First-principles data

| formula | symmetry | case | theory | remark | result | experimental value |
|---|---|---|---|---|---|---|
| AgZn₅C₃ | P3 | - | r2SCAN | - | net moment 0.0 μB/atom | - |
| Cu₃TaSe₃S(112̄0) surface | R3m | - | r2SCAN | - | surface energy 0.6 J/m2 | - |
| NiAs2O4 | P42/mbc | - | r2SCAN+U | - | volume 14 Å³/atom | - |
| MnVO₂ | R3̄m | - | r2SCAN+U | - | gain of a spin spiral over the lowest collinear order 0.0 meV per magnetic atom; twist of the spin spiral 0 ° per nm; angle from collinear of the spiral's nearest spins that turn 0.00 ° | - |
| NdTcAsO | P4/nmm | double counting: fixed, kelvin: 600 | PBEsol+DMFT at 600 K with a fixed double counting, paramagnetic | 4f levels left out; 4f moments left out | paramagnet's gap by DMFT 0.0 eV; mass enhancement by DMFT 1.30; electronic heat capacity coefficient γ by DMFT, per formula unit 5.4 mJ/(mol K²); paramagnet's largest lasting local moment along one axis by DMFT 0.30 μB; largest instantaneous local moment along one axis by DMFT 1.75 μB | - |
| Nb₇Fe₄Ge₂ | C2/m | - | r2SCAN | - | energy of formation -0.2 eV/atom | - |
| BeSc₂GaZrN₅ | P3m1 | - | HSE06 | - | computed band gap 1.9 eV | - |
| CaAgCuCl₄ | P2₁ | - | r2SCAN | - | density 3.48 g/cm³; energy above competing phases 28 meV/atom; cohesive energy 3.51 eV/atom | - |
| C-type GaP3O9 | Cc | - | r2SCAN | - | computed band gap 6.0 eV | - |
| AlO(NO₃) | P2₁/c | - | r2SCAN+rVV10 | - | energy of formation -1.5 eV/atom | - |
| Pd₂In₃ | P3̄m1 | - | r2SCAN | - | energy of formation -0.6 eV/atom | formation enthalpy -0.5724 eV/atom (powder, 320 K, tin solution calorimetry) |
| Ni3SiO5 | R-3 | - | r2SCAN+U | - | largest atomic moment 1.67 μB; magnetisation 0.00 T; lead of parallel spins over the best other order -54 meV per magnetic atom | - |
| YPdGe | Imm2 | - | r2SCAN | - | energy of formation -1.1 eV/atom | - |
| SnWO₅ | Cmcm | - | r2SCAN+rVV10 | - | volume 14 Å³/atom | - |
| GeTe(010) surface | Cmcm | - | r2SCAN+rVV10 | - | work function 4.5 eV | GeTe (R3m): work function 4.8 eV (2e+20 carriers per cm³, p-type, from Al-Al2O3-GeTe junction, tunnelling) |
| AlCrO₄F | C2/c | - | r2SCAN+rVV10 | - | net moment 0.0 μB/atom | - |